DFT results

rock-salt NaBr (space group Fm-3m) by DFT-r2SCAN => hole mass (harmonic mean over directions) 1.014 m_e
rock-salt lithium chloride (space group Fm$\bar{3}$m) by MACE-MPA-0 (machine-learned potential) => volume 17.4 Å³/atom; vs lab value: volume 17.00 Å³/atom (diffraction)